1. Cr0.75Ni0.25B (space group Cmcm), random solid solution: DFT-r2SCAN cell volume per atom 8 Å³/atom
2. BaAgP (space group P6_3/mmc): r2SCAN+rVV10 cell volume per atom 26 Å³/atom [measured: volume = 25.76 Å³/atom (diffraction)]
3. C7H7N2NdO8 (space group P-1): r2SCAN+rVV10 cell volume per atom 10 Å³/atom
4. Ba3SiF (space group C2/m): r2SCAN+rVV10 cell volume per atom 36 Å³/atom
5. Y2NBr3 (space group C2/m): r2SCAN+rVV10 cell volume per atom 25 Å³/atom
6. Zr0.625V0.375O2 (space group P2_1/c), random solid solution: DFT-r2SCAN (remark: The cell didn't keep the structure that is given, since its atoms lie 0.33 Å (rms) from their sites, so its values are those of a distorted form) cell volume per atom 11 Å³/atom
7. SrAl12O19 (space group P63/mmc): DFT-r2SCAN cell volume per atom 9 Å³/atom
8. Ru2Te3Se (space group Pm): r2SCAN+rVV10 cell volume per atom 23 Å³/atom
9. CsPaCl14 (space group P1): r2SCAN+rVV10 cell volume per atom 30 Å³/atom
10. Gd2SnI2 (space group P-3m1): r2SCAN+rVV10 cell volume per atom 36 Å³/atom
11. Ba5CrN5 (space group C2/m): r2SCAN+rVV10 cell volume per atom 24 Å³/atom
12. CaFe0.75Mg0.25Si2O6 (space group C2/c), random solid solution: r2SCAN+U cell volume per atom 11 Å³/atom
13. ZrGe0.65Si0.35O4 (space group I41/a), random alloy: DFT-r2SCAN cell volume per atom 10 Å³/atom
14. Sc3GaTe6 (space group Cmc21): r2SCAN+rVV10 cell volume per atom 29 Å³/atom
15. Bi2Se (space group P-3m1): r2SCAN+rVV10 cell volume per atom 32 Å³/atom
16. Ni3Si0.25Fe0.75 (space group Pm-3m), random solid solution: DFT-r2SCAN cell volume per atom 11 Å³/atom